Compound & Space group & System & Theory & Remark & Result & lab value \\
\hline
Na2TlInBr4 & P2/m & - & GW (G0W0@r2SCAN) & - & calculated bandgap 4.1 eV & - \\
Cd$_2$Ga$_2$O$_5$ & R3m, #160 & same cell size and shape as Cd$_2$In$_2$O$_5$ & DFT (PBEsol) & without LO-TO splitting & top zone-centre optical mode 488 1/cm & - \\
Nb3Se & Pm-3n & - & vdW-DF3-opt1 & - & E$_f$ -0.2 eV/atom & - \\
NiC2N2SeS & Cm & - & hybrid DFT (HSE06) & - & calculated bandgap 2.3 eV & - \\
BaAs & C2/m, #12 & - & SG4 & - & cell volume per atom 32 Å^3/atom & - \\
Sn$_2$Ta$_2$O$_7$ & C2/m, #12 & - & DFT (PBEsol) & - & E$_f$ -2.2 eV/atom & - \\
CuAlTe2 & R3m & - & hybrid DFT (HSE06) & - & cell volume per atom 28 Å^3/atom & - \\
Mg$_2$ZnAs$_2$ & P3m1, #156 & (0001) biaxial strain, ε$_∥$ = -2.25%, ε$_⊥$ = 0 & PET-MAD-S 1.6 (machine-learned potential) & - & energy relative to the unstrained structure 11.36 meV atom⁻¹; mean in-plane stress (negative in compression) -4.228 GPa & - \\
Sc4Au4Sn3Ge & P-43m & - & PET-OMat-S (machine-learned potential) & - & cell volume per atom 22 Å^3/atom & - \\
Y2ScIn2 & Immm & - & DFT (PBEsol) & - & DOS near E$_F$ (about ±0.2 eV) 1.101 states/eV per atom; Hill-averaged shear modulus G$_H$ 31.71 GPa; polycrystalline Young's modulus (Hill) 81.33 GPa; free-carrier plasma energy averaged over all directions 2.743 eV; ⟨ρλ⟩ (orientational average) 18.37 10⁻¹⁶ Ω m²; Poisson's ratio (Voigt–Reuss–Hill average) 0.282 & - \\
CdZn$_5$Te$_6$ & P$\bar{4}$m2, #115 & - & evGW0@r2SCAN & - & calculated lowest direct bandgap 2.288 eV & - \\
CuZn$_3$Te$_4$ & P$\bar{4}$3m, #215 & (110) biaxial strain, ε$_∥$ = +2%, ε$_⊥$ = 0 & DFT (r2SCAN) & without LO-TO splitting & top zone-centre optical mode 168 1/cm & - \\
post-perovskite MgGeO$_3$ & - & - & WC & - & calculated bandgap 2.9 eV & MgGeO3 (Pbca): optical gap 5.68 eV (polycrystal, 295 K, diffuse reflectance) \\
Tl$_3$AsSe$_3$ & R3m, #160 & at 0.5 GPa & PET-MAD-S 1.6 (machine-learned potential) & without LO-TO splitting & top zone-centre optical mode 237 1/cm & - \\
half-Heusler MgNiSb & - & - & MACE-MPA-0 (machine-learned potential) & - & E$_f$ -0.4 eV/atom & - \\
MgZnTe$_2$ & Pmc2$_1$, #26 & (100) biaxial strain, ε = -1.2% & DFT (r2SCAN) & - & static dielectric constant κ 9 & - \\
MgB$_2$Se$_2$S$_2$ & Cm, #8 & - & DFT (r2SCAN) & - & calculated bandgap 2.0 eV & - \\
Ta$_3$Rh & Pm$\bar{3}$n, #223 & - & DFT (r2SCAN) & - & DOS near E$_F$ (about ±0.2 eV) 0.438 states/eV per atom & - \\
NbRh & P21/m & - & SCAN+rVV10 & doubtful: it includes the strain energy of another functional's geometry & E$_f$ -0.5 eV/atom & - \\
Mo$_2$IrZn & P4/mmm, #123 & - & PBEsol+SOC & - & DOS near E$_F$ (about ±0.2 eV) 0.886 states/eV per atom & - \\
Nb2ZnGa5 & Cmmm & - & MS1 & - & E$_f$ -0.4 eV/atom & - \\
MgAl$_2$O$_4$ spinel & Fd$\bar{3}$m, #227 & (111) biaxial strain, ε$_∥$ = -2.4%, ε$_⊥$ = 0 & SCAN0 & - & calculated lowest direct bandgap 8.860 eV & - \\
Ir2Cu3Al3 & P-62m & - & hybrid DFT (HSE06) & - & calculated bandgap 0.0 eV & - \\
WMo$_2$AlN$_4$ & P3m1, #156 & - & hybrid DFT (HSE06) & - & calculated bandgap 0.0 eV & - \\